1T-S₂Ta (space group P3̄m1), 2D form, 4-layer by r²SCAN+D3(BJ) => WF 5.13 eV; vs lab value: S2Ta (P-3m1): work function 5.2 eV
HfZrO4 (space group P-421m), (001) surface, 12.9 Å film by HSE06@PBE => EA 1.41 eV
Sr5Sb2PO12 (space group P-1) by SevenNet-0 (machine-learned potential) => polycrystalline shear modulus in the Voigt-Reuss-Hill approximation 50.18 GPa, VRH Young's modulus 130.3 GPa, highest zone-center phonon frequency of the computed cell 754.6 cm⁻¹, Hill-averaged Poisson ratio 0.299, longitudinal sound velocity vl (polycrystalline) 5.674 km s⁻¹, isotropic aggregate VS 3.039 km s⁻¹
Ga2TeSe (space group R3m) by optB88-vdW => theoretical smallest valence-to-conduction band gap at the same k-point 0.255 eV; vs lab value: GaTe0.5Se0.5 (alloy, monoclinic, C2/m): band gap 1.8 eV (nanostructure, photoluminescence)
TiW (space group Cmmm), Hf incorporated on the Ti sublattice (Hf_Ti), 12.5% Hf substitution by DFT-LDA => density of states within about 0.4 eV of the Fermi energy 1.186 states/eV per atom
InN₃ScY(010) slab (space group Imm2), 7.0 Å thick by HSE03 => VBM depth below vacuum 4.30 eV
AsBiSe₂Te (space group R3m), 2D form, 3-layer by r²SCAN+D3(BJ) (remark: doubtful) => VBM depth below vacuum 5.67 eV
Li₂Na₂SSe₃ (space group P3m1) by PBE+D3(BJ) (remark: doubtful: it includes the strain energy of another functional's geometry) => energy relative to the composition-weighted average of NaLiS₂ and NaLiSe₂ in their P3m1 forms 17.72 meV atom⁻¹
MoSSe (space group P6̄m2), neutral Mo-on-Se antisite (Mo_Se), simulation box of 24 atoms by PBEsol0 (remark: doubtful) => net spin magnetic moment per cell 2 μ_B, maximum site-projected spin moment 2.019 μ_B
Al₂AsInP₂(100) slab (space group Imm2), 4.0 Å thick by HSE06@PBE => VBM depth below vacuum 6.12 eV
chalcopyrite CuInS₂(110) slab, 9.9 Å thick by PBE+D3 => EA 4.48 eV; vs lab value: CuInS2 (chalcopyrite, I-42d): electron affinity 4.04 eV
Ge₂N₄Sn (space group P2₁/m) by PET-OMat-S+D3(BJ) (machine-learned potential) => mean atomic volume 13.9 Å^3/atom
AlInN₂(110) slab (space group I4̄2d), 8.3 Å thick by DFT-LDA => theoretical energy band gap 0.91 eV; vs lab value: Al0.5In0.5N (alloy, wurtzite, P63mc): optical gap 2.56 eV (film, sputtered on sapphire, degenerate n-type 10^20-10^21 cm-3, Burstein-Moss shifted)
AlGaP₂ (space group Pmn2₁), neutral vacant P site (Va_P) (next to 1 Al and 3 Ga), +1.5% biaxial strain in the (001) plane, 32-atom supercell by revPBE (remark: doubtful: the moment doesn't fit the electron count, so bands are partly filled on this k-mesh) => net spin magnetic moment per cell 0.685 μ_B, maximum site-projected spin moment 0.075 μ_B
3R-GaSe, 2D form, layer number N = 1 by r²SCAN+rVV10 => EA 3.65 eV; vs lab value: GaSe (phase not stated): electron affinity 3.35 eV
Si₃Sn(112̄0) slab (space group P3m1), hydrogen-terminated film, 12.2 Å thick by DFT-LDA => EA 3.80 eV
orthorhombic As, 2D form, 2-layer by PBE+D3(BJ) => WF 4.10 eV; vs lab value: As (R-3m): work function 3.75 eV (polycrystal, not well substantiated, photoelectric)
Li2Mg4CoAu (space group R-3m) by GGA-PBEsol => a-axis lattice constant 4.516 Å, lattice constant c 22.21 Å, mass density 4.660 g/cm³, nearest-neighbor distance averaged over all atoms 2.700 Å, minimum nearest-neighbour distance 2.660 Å
CuHfN₂Rb (space group P4̄m2) by PBE+U => mean atomic volume 18.8 Å^3/atom
KLuS₂(112̄0) slab (space group R3̄m), 6.0 Å thick by r²SCAN => theoretical smallest valence-to-conduction band gap at the same k-point 2.307 eV
NbO₅Ta(010) slab (space group Cm), 9.6 Å thick by PET-OMat-S (machine-learned potential) => surface energy γ 0.71 J/m2
Mo₂Se₃Te (space group P3m1), neutral vacant Mo site (Va_Mo) (next to 3 Se and 3 Te), simulation box of 24 atoms by HSE => maximum site-projected spin moment 0.000 μ_B
CaCdF4 (space group P4/mmm), (101) surface, 12.7 Å film by PBE0@PBE => theoretical smallest valence-to-conduction band gap at the same k-point 7.097 eV
C₃N₂Nb₄ (space group C2/m) by GGA-PBE (remark: doubtful: the cell and its end members may not have kept one structure) => energy relative to the composition-weighted average of Nb₄N₅ and Nb₄C₅ in their I4/m forms -20.04 meV atom⁻¹
gamma-Cl₂Zn, Ga incorporated on the Zn sublattice (Ga_Zn), 1 in every 8 substituted by SevenNet-l3i5+D3(BJ) (machine-learned potential) => energy of substitution 0.67 eV
As₃In₄P (space group Pmm2), S incorporated on the As sublattice (S_As) (site 1 of 2), 1 in every 12 substituted by GGA-PBEsol => energy of substitution -0.02 eV
Ti3GeO8 (space group Imm2) by DFT-LDA => mass density 4.224 g/cm³, nearest-neighbor distance averaged over all atoms 1.816 Å, a-axis lattice constant 3.738 Å, unit cell dimension b 8.543 Å, lattice constant c 8.477 Å, average bond length from Ti to its 4 closest atoms 1.856 Å
BiBr₃, 2D form by PBE+D3 => EA 4.29 eV
B2 AlNi(110) slab (space group Pm3̄m), 16.2 Å thick by DFT-LDA (remark: doubtful: it includes the strain energy of another functional's geometry) => surface energy γ 1.95 J/m2
Al₂GaInP₄(112̄0) slab (space group P3m1), 3.9 Å thick by SCAN (remark: doubtful: it includes the strain energy of another functional's geometry) => surface energy γ 0.68 J/m2
In2PSb (space group P-4m2), Si substituting for Sb, 1 in 8 by GGA-PBEsol => a-axis lattice constant 4.351 Å, lattice constant c 6.185 Å, average distance from the impurity site to the 4 nearest atoms 2.560 Å, ΔV_atom/V_atom -1.615 %
RuSi₂ (space group Fm3̄m) by GGA-PBEsol => density of states within about 0.4 eV of the Fermi energy 0.646 states/eV per atom